Calculated properties

quartz-type germanium oxide, point defect Br(O), 1-in-18 replacement
functional: PBE
calculated maximum gap around the Fermi energy: 2.542 eV
calculated HOMO-LUMO gap: 0.000 eV
expt.: undoped GeO2 (hexagonal, quartz type, P3121): band gap = 6.6 eV

monoclinic GeSi2N4 (No. 6), point defect Ce(Si) (site 1 of 4), 1-in-12 replacement
functional: PBEsol
calculated maximum gap around the Fermi energy: 1.483 eV
calculated HOMO-LUMO gap: 1.483 eV

HP3-silicon(IV) sulfide, point defect Va(S)×, supercell size: 24 atoms
functional: HSE06@PBE
calculated maximum gap around the Fermi energy: 3.780 eV
calculated HOMO-LUMO gap: 3.780 eV

tetragonal Sc2AlGaN4 (No. 123), point defect Al(Sc)×, supercell size: 32 atoms
functional: PBE0
calculated maximum gap around the Fermi energy: 2.048 eV
calculated HOMO-LUMO gap: 2.048 eV

trigonal W4SSe7 (No. 156), point defect Va(Se)× (site 2 of 7), supercell size: 36 atoms
functional: HSE06@PBE
calculated maximum gap around the Fermi energy: 1.267 eV
calculated HOMO-LUMO gap: 1.267 eV

trigonal Se (P3221), As substituting for Se, 1 in 27
functional: PBE
calculated maximum gap around the Fermi energy: 0.251 eV
calculated HOMO-LUMO gap: 0.000 eV
expt.: undoped Se (P3121): band gap = 1.8 eV (298 K)

GaAlO3 (P1), neutral O vacancy (site 2 of 6), 30-atom cell
functional: PBE
calculated maximum gap around the Fermi energy: 2.047 eV
calculated HOMO-LUMO gap: 2.047 eV
expt.: GaAlO3 (alloy, R-3c): band gap = 6.45 eV (film, XPS energy-loss onset)

half-Heusler TiPtGe (No. 216), point defect Va(Ti)×, supercell size: 24 atoms
functional: PBEsol
calculated maximum gap around the Fermi energy: 0.472 eV
calculated HOMO-LUMO gap: 0.000 eV

trigonal Cd5HgS5Se (No. 157), point defect As(S) (next to 4 Cd), dopant: As, 6.67%
functional: PBEsol
remark: doubtful: the moment doesn't fit the electron count, so bands are partly filled on this k-mesh
calculated maximum gap around the Fermi energy: 0.362 eV
calculated HOMO-LUMO gap: 0.000 eV

monoclinic Ag3In2BiO6 (No. 12), point defect Va(O)× (site 2 of 2), supercell size: 36 atoms
functional: HSE06
calculated maximum gap around the Fermi energy: 1.634 eV
calculated HOMO-LUMO gap: 1.634 eV

monoclinic Mg2TiSiO6 (No. 8)
functional: PBE
calculated maximum gap around the Fermi energy: 2.058 eV
calculated HOMO-LUMO gap: 2.058 eV

Sc3YAl2N6 (Pmm2)
functional: PBEsol
calculated maximum gap around the Fermi energy: 0.391 eV
calculated HOMO-LUMO gap: 0.391 eV

Bi2V2O7Cl (P1), far pair
functional: r²SCAN+rVV10
calculated maximum gap around the Fermi energy: 1.372 eV
calculated HOMO-LUMO gap: 0.934 eV

hexagonal Ni3Zn2O8 (No. 186)
functional: HSE06
calculated maximum gap around the Fermi energy: 1.762 eV
calculated HOMO-LUMO gap: 1.762 eV

In2Ga4SeS5, neutral S vacancy (site 1 of 5) in a sheet, 36-atom cell
functional: HSE06
calculated maximum gap around the Fermi energy: 1.242 eV
calculated HOMO-LUMO gap: 1.242 eV

tetragonal boron monophosphide (No. 119), (001) biaxial strain, ε∥ = +1.5%
functional: PBEsol
calculated maximum gap around the Fermi energy: 0.856 eV
calculated HOMO-LUMO gap: 0.856 eV
expt.: unstrained BP (zinc blende, F-43m): band gap = 2.0 eV

rhombohedral Y2ScAlN4 (No. 160)
functional: r²SCAN
calculated maximum gap around the Fermi energy: 0.422 eV
calculated HOMO-LUMO gap: 0.422 eV

rhombohedral B6N5P (No. 146), point defect O(N) (site 2 of 3), 1-in-20 replacement
functional: r²SCAN
calculated maximum gap around the Fermi energy: 2.724 eV
calculated HOMO-LUMO gap: 1.457 eV

trigonal Ga8Se5S3 (No. 156), point defect Te(S) (site 3 of 3), 1-in-9 replacement
functional: HSE06@PBE
calculated maximum gap around the Fermi energy: 1.733 eV
calculated HOMO-LUMO gap: 1.733 eV

2H-WSSe (No. 186), point defect Va(Se)×, supercell size: 24 atoms
functional: r²SCAN+rVV10
calculated maximum gap around the Fermi energy: 0.486 eV
calculated HOMO-LUMO gap: 0.486 eV
expt.: WSSe (P3m1): optical gap = 1.9 eV (film, 1 layer, 0 K, photoluminescence)

Ga2AlPAs2 (Pm), Mg substituting for Al (next to 3 As and 1 P), 1 in 4
functional: SCAN
calculated maximum gap around the Fermi energy: 1.163 eV
calculated HOMO-LUMO gap: 0.000 eV

monoclinic Sb8Se5S7 (No. 6)
functional: PBE0@PBE
calculated maximum gap around the Fermi energy: 2.159 eV
calculated HOMO-LUMO gap: 2.159 eV

hexagonal WMoSe4 (No. 187), point defect W(Mo)×, supercell size: 24 atoms
functional: HSE06
calculated maximum gap around the Fermi energy: 1.320 eV
calculated HOMO-LUMO gap: 1.320 eV
expt.: Mo0.5W0.5Se2 (monolayer, P63/mmc): optical gap = 1.63 eV (monolayer, 12 K, photoluminescence)

tetragonal ZrHfO4 (No. 115)
functional: PBE
calculated maximum gap around the Fermi energy: 4.288 eV
calculated HOMO-LUMO gap: 4.288 eV

HfSnS3Se (P3m1), Zr substituting for Hf, 1 in 4
functional: PBE+D3(BJ)
calculated maximum gap around the Fermi energy: 0.410 eV
calculated HOMO-LUMO gap: 0.410 eV

zinc(II) oxide, point defect S(O), 1-in-18 replacement
functional: HSE06@PBE
calculated maximum gap around the Fermi energy: 2.326 eV
calculated HOMO-LUMO gap: 2.326 eV
expt.: undoped ZnO (wurtzite, P63mc): band gap = 3.2 eV

monoclinic GaSi5N8 (No. 6), closely spaced impurity pair
functional: r²SCAN
calculated maximum gap around the Fermi energy: 4.628 eV
calculated HOMO-LUMO gap: 0.000 eV

La2Ti2O7 (Cmc21)
functional: PBE0+D3(BJ)
calculated maximum gap around the Fermi energy: 5.372 eV
calculated HOMO-LUMO gap: 5.372 eV
expt.: La2Ti2O7 (monoclinic perovskite, P21): band gap = 3.8 eV

defect chalcopyrite cadmium aluminum selenide, point defect Va(Al)× (site 1 of 2), supercell size: 35 atoms
functional: HSE06@PBE
calculated maximum gap around the Fermi energy: 1.292 eV
calculated HOMO-LUMO gap: 1.292 eV
total magnetic moment per cell: 1 μ_B
maximum atom-resolved spin moment: 0.202 μ_B
expt.: undoped CdAl2Se4 (I-4): band gap = 2.95 eV (single crystal, 295 K, transmittance and reflectance)

Pb3ZrTi2O9 (Pmm2)
functional: HSE06
calculated maximum gap around the Fermi energy: 3.521 eV
calculated HOMO-LUMO gap: 3.521 eV

tetragonal GaAlSb2 (No. 115), point defect Sn(Sb), 1-in-16 replacement
functional: mBJ
calculated maximum gap around the Fermi energy: 0.825 eV
calculated HOMO-LUMO gap: 0.000 eV

orthorhombic TaNbO5 (No. 25), point defect Hf(Ta) (5-fold site), 1-in-4 replacement
functional: PBE
calculated maximum gap around the Fermi energy: 1.773 eV
calculated HOMO-LUMO gap: 0.000 eV